Formula; Space group; System; Method; Remark; Result; experimental value
EuHg4P12Te; P-6; -; HSE; -; computed band gap 0.00 eV; -
AlHf2SbN2; P63/mmc; -; r²SCAN; -; bulk elastic modulus 184 GPa; -
CaSmAlGeO6; Pc; -; HSE; 4f levels left out; computed band gap 6.10 eV; -
InGa3As4; I-42m; -; QSGW with the vertex; -; "Eg (QSGW with vertex corrections) 1.25 eV; vertex-corrected QSGW direct band gap 1.25 eV"; In0.25Ga0.75As (alloy, F-43m): band gap 1.18 eV (film, strained on GaAs, optical measurement)
BaO6 (barium ozonide); P41212; -; r²SCAN; -; net magnetization 0.00 Bohr magnetons per atom; -
KNa13Ra7Ba14Hg7As14S14; P3; -; r²SCAN; -; V/N 32.5 Å³ per atom; -
KYTe2; R-3m; -; HSE; -; "computed minimum direct energy gap 3.03 eV; computed energy gap including spin-orbit interaction 1.66 eV"; -
four-layer hexagonal barium ruthenate; -; -; r²SCAN; -; "maximum local moment m_max 0.94 Bohr magnetons; Js 0.00 T; abs((N_↑ − N_↓)/(N_↑ + N_↓)) at EF 0.00 %; FM stabilisation energy against the most favourable competing order -9 meV per magnetic atom"; BaRuO3 (3C cubic perovskite, Pm-3m): saturation moment per atom 0.16 μB
GdTi4C2O4; P2/c; -; r²SCAN; the magnetic order is undecided; net magnetization 0.00 Bohr magnetons per atom; -
ZnGaAlO4; Imma; -; r²SCAN; -; net magnetization 0.00 Bohr magnetons per atom; -
Ta6Ir2Pt5Sn7; C2; helium in an interstitial position; r²SCAN; -; change in total magnetization of the cell upon insertion of one He atom 0.00 Bohr magnetons; -
TiFe5Si2; P4/mmm; -; r²SCAN; -; "ρ 7.28 g/cc; energy relative to competing phases 71 meV/atom; E_coh per atom 4.97 eV atom⁻¹; Fermi-level density of states 0.44 per eV per atom"; -
CsCuHfTe3; Cmcm; -; r²SCAN; -; V/N 32.6 Å³ per atom; -
Mg4NiMn2FeO8; I4/mmm; -; r2SCAN+U; -; "ρ 4.73 g/cc; energy relative to competing phases 50 meV/atom"; -
MnRhGe; Ima2; (121) slab; r²SCAN; -; surface energy 1.62 J/m²; -
Zr2BN; Cmcm; dilute limit of Cu doping; r²SCAN; -; "ΔH_sol(Cu) 0.69 eV; copper solution energy E_sol at saturation 1.12 eV; volume change per Cu solute atom 7.9 Å3; change in heat of solution ΔH_sol on going from the elemental reference to saturation 0.43 eV"; -